Calculated properties

Pd (Fm-3m) by MACE-MPA-0 (machine-learned potential) -> polycrystalline longitudinal sound velocity 4.214 km/s, transverse elastic wave velocity in the polycrystal 2.016 km/s, θ_D from the mean sound velocity 270.6 K; vs measured: longitudinal speed of sound 4540 m/s (fcc, 293 K), transverse speed of sound 1900 m/s (fcc), Debye temperature 275 K (fcc, 298 K, calorimetric)
zincblende CdTe (F-43m) by Stillinger-Weber (force field) -> polycrystalline longitudinal sound velocity 3.435 km/s, transverse elastic wave velocity in the polycrystal 1.843 km/s, θ_D from the mean sound velocity 189.2 K; vs measured: longitudinal speed of sound 3.35 km/s (zincblende), transverse speed of sound 1.7 km/s (zincblende, 300 K), Debye temperature 162 K (cubic, 300 K)
pyrite-type OsS2 (Pa-3) by vdW-DF -> polycrystalline longitudinal sound velocity 6.137 km/s, transverse elastic wave velocity in the polycrystal 3.763 km/s, θ_D from the mean sound velocity 490.7 K
B2 RhAl by PET-OMat-S (machine-learned potential) -> polycrystalline longitudinal sound velocity 6.260 km/s, transverse elastic wave velocity in the polycrystal 3.404 km/s, θ_D from the mean sound velocity 474.7 K
rocksalt YS (Fm-3m) by PET-MAD-S 1.6 (machine-learned potential) -> polycrystalline longitudinal sound velocity 5.604 km/s, transverse elastic wave velocity in the polycrystal 2.966 km/s, θ_D from the mean sound velocity 356.8 K; vs measured: longitudinal speed of sound 5.79 km/s (from the elastic constants, on a single crystal), transverse speed of sound 3.181 km/s (single crystal, isotropic average of ultrasonic single-crystal elastic constants), Debye temperature 387 K (NaCl structure, from elastic constants)
vacancy-ordered double perovskite Cs2SnI6 by GGA-PBEsol -> polycrystalline longitudinal sound velocity 1.924 km/s, transverse elastic wave velocity in the polycrystal 1.043 km/s, θ_D from the mean sound velocity 99.02 K
NiAl (Pm-3m), fixed PdAl cell by PET-OMat-S (machine-learned potential) -> polycrystalline longitudinal sound velocity 4.734 km/s, transverse elastic wave velocity in the polycrystal 2.734 km/s, θ_D from the mean sound velocity 370.1 K
YIn3N4 (Pm-3m) by GGA-PBE -> polycrystalline longitudinal sound velocity 6.120 km/s, transverse elastic wave velocity in the polycrystal 3.574 km/s, θ_D from the mean sound velocity 494.8 K